{"compound": "monoclinic Cu2HgSnSSe3", "space_group": "Cm", "method": "HSE06", "mean electron mass [m_e]": 0.07}
{"compound": "Cs2Ga2BrCl5", "space_group": "P1", "system": "+2% biaxial strain in the (001) plane", "method": "PBEsol", "lattice constant a [Å]": 6.310, "lattice constant b [Å]": 7.367, "lattice constant c [Å]": 8.329, "density [g/cm³]": 3.087, "mean distance to the nearest neighbour [Å]": 2.516, "shortest distance from Cs to its first shell of neighbours [Å]": 3.514}
{"compound": "triclinic PSe2S3F", "space_group": "P1", "method": "PET-MAD-S 1.6+D3(BJ) (machine-learned potential)", "remark": "without LO-TO splitting", "top optical phonon [cm-1]": 765}
{"compound": "Au2Mn", "space_group": "C2/m", "method": "r²SCAN", "net moment [μB/atom]": 1.39, "expt.": "Au2Mn (I4/mmm): saturation moment per atom 1.16 μB (in a saturating field, field-induced ferromagnetic state, above 20 kOe)"}
{"compound": "AgTlSe2", "space_group": "R-3m", "system": "-1.2% biaxial strain in the (11-20) plane", "method": "HSE06", "remark": "doubtful: the cells may differ in a second way, such as a distortion that only some of them made, so their differences needn't come from the stated change", "volume [Å³/atom]": 23.5, "expt.": "unstrained AgTlSe2 (P-31m): volume 28.01 Å³/atom (diffraction)"}
{"compound": "trigonal Hf3PtS3Se5", "space_group": "P3m1", "method": "B3LYP", "calculated smallest direct gap [eV]": 1.997}
{"compound": "cubic TeSnO4", "space_group": "P213", "method": "r²SCAN", "mean electron mass [m_e]": 0.96}
{"compound": "ScPO3", "space_group": "R3m", "method": "r²SCAN", "highest zone-centre vibration of the computed cell [cm⁻¹]": 887.2}
{"compound": "B1 ZnO", "system": "[110], [001] shear strain component = +1.8%", "method": "HSE06", "calculated band gap [eV]": 2.63, "expt.": "unstrained ZnO (hexagonal): band gap 3.3 eV (298 K, direct, approximate)"}
{"compound": "half-Heusler ScRhTe", "system": "ε_biax = +2.25% in the (001) plane, all other strains zero", "method": "PBEsol", "lowest optical phonon at the zone centre (negative if imaginary) [cm⁻¹]": 158.3}
{"compound": "monoclinic Ag3Sb11", "space_group": "Cm", "method": "PET-OMat-S (machine-learned potential)", "energy of formation [eV/atom]": 0.11}
{"compound": "HfIr", "space_group": "P4/mmm", "system": "on the lattice of NbIr", "method": "PBEsol", "lowest optical phonon at the zone centre (negative if imaginary) [cm⁻¹]": 128.7}